{"compound": "h-BN", "system": "+0.75% uniaxial strain along [1-100]", "method": "rVV10", "energy relative to the unstrained cell [meV/atom]": 1.302, "uniaxial stress, positive in tension [GPa]": 6.078}
{"compound": "monoclinic AlZn3", "space_group": "C2/m, monoclinic", "system": "-1% biaxial strain in the (010) plane", "method": "DFT-r2SCAN", "remark": "without LO-TO splitting", "top optical phonon [cm-1]": 300}
{"compound": "MgLuNO", "space_group": "P4/mmm", "method": "r2SCAN+rVV10", "volume [Å³/atom]": 11.8}
{"compound": "tetragonal HgLaSbO", "space_group": "P4/nmm, tetragonal", "method": "MACE-MPA-0 (machine-learned potential)", "elastic constant C44 [GPa]": 13.44, "Poisson's ratio (Hill average)": 0.399}
{"compound": "ZrPtGe", "space_group": "F-43m", "system": "at 3 GPa", "method": "DFT (LDA)", "computed band gap [eV]": 1.31}
{"compound": "4H-Ag", "system": "-2.4% uniaxial strain along [11-20]", "lab value": "unstrained Ag (P63/mmc): volume 18.04 Å³/atom (diffraction)", "method": "TM", "volume [Å³/atom]": 16.7}
{"compound": "tetragonal SrCsAs", "space_group": "P4/nmm, tetragonal", "method": "DFT-r2SCAN", "computed smallest direct gap [eV]": 1.585}
{"compound": "tetragonal CuRu2W", "space_group": "P4/mmm, tetragonal", "method": "DFT-PBEsol", "remark": "without LO-TO splitting", "top optical phonon [cm-1]": 240}
{"compound": "tetragonal RuTi5", "space_group": "P4/mmm, tetragonal", "method": "r2SCAN+SOC", "density of states within about 0.2 eV of the Fermi level [states/eV per atom]": 1.261}
{"compound": "TaGaP", "space_group": "P4/nmm", "method": "HSE03", "remark": "without LO-TO splitting", "top optical phonon [cm-1]": 344}
{"compound": "tetragonal In2PdHf", "space_group": "P4/mmm, tetragonal", "method": "DFT-PBEsol", "density of states within about 0.2 eV of the Fermi level [states/eV per atom]": 0.381, "mean Fermi velocity [10⁵ m/s]": 6.167, "shear modulus (Hill average) [GPa]": 47.74, "Young's modulus (Hill average) [GPa]": 126.7, "elastic constant C11 [GPa]": 171.6, "elastic constant C12 [GPa]": 86.65}
{"compound": "Y4Fe4BC3", "space_group": "I4mm", "method": "DFT (LDA)", "remark": "doubtful: it includes the strain energy of another functional's geometry", "energy of mixing from YFeB and YFeC in the P4/nmm structure [meV/atom]": -9.704}
{"compound": "Ca2RhCuGa", "space_group": "Imm2", "system": "at 2 GPa", "method": "DFT-HSE06", "lowest optical phonon at the zone centre (negative if imaginary) [cm⁻¹]": 105.9}
{"compound": "orthorhombic Al3AsSb2", "space_group": "Imm2, orthorhombic", "system": "at 6 GPa", "method": "PET-OMat-S (machine-learned potential)", "mean lattice thermal conductivity at 300 K [W/(m K)]": 27.55, "mean lattice thermal conductivity at 300 K with a single isotope of each element [W/(m K)]": 27.98}
{"compound": "hexagonal AlCsSi", "space_group": "P6_3/mmc, hexagonal", "method": "DFT-r2SCAN", "remark": "doubtful: the gap is so narrow that the bands may be inverted", "mean electron mass [m_e]": 0.18}
{"compound": "monoclinic BaSiS3", "space_group": "C2/m, monoclinic", "method": "MS-PBEl", "volume [Å³/atom]": 26.8}
{"compound": "tetragonal ScLuAs2O8", "space_group": "I-4, tetragonal", "method": "DFT-PBEsol", "energy of formation [eV/atom]": -2.36}
{"compound": "TiVCo2As2", "space_group": "P-4m2", "method": "DFT-PBEsol", "transverse speed of sound in a polycrystal [km/s]": 3.417, "elastic Debye temperature [K]": 472.6}
{"compound": "ScZnPO", "space_group": "P4/nmm", "system": "on the lattice of YZnPO", "method": "r2SCAN0", "computed band gap [eV]": 2.14}
{"compound": "monoclinic Hf3Sr2S8", "space_group": "C2/m, monoclinic", "method": "DFT-r2SCAN", "remark": "doubtful", "mean electron mass [m_e]": 0.70}
{"compound": "monoclinic TiZrHfSe4S2", "space_group": "Cm, monoclinic", "method": "HSE06+D3(BJ)", "remark": "doubtful: the cell and its end members may not have kept one structure", "energy of mixing from HfZrTiS6 and HfZrTiSe6 in the Cm structure [meV/atom]": -3.701}
{"compound": "tetragonal ZnCaF4", "space_group": "I4_1/a, tetragonal", "lab value": "volume 13.00 Å³/atom (diffraction)", "method": "DFT-r2SCAN", "volume [Å³/atom]": 12.6}
{"compound": "Hg2Pb5S4Se3", "space_group": "R3m", "method": "DFT-HSE06", "energy of formation [eV/atom]": -0.42}
{"compound": "tetragonal Pd5Ti3", "space_group": "P4/mmm, tetragonal", "method": "DFT-r2SCAN", "density of states within about 0.2 eV of the Fermi level [states/eV per atom]": 0.621}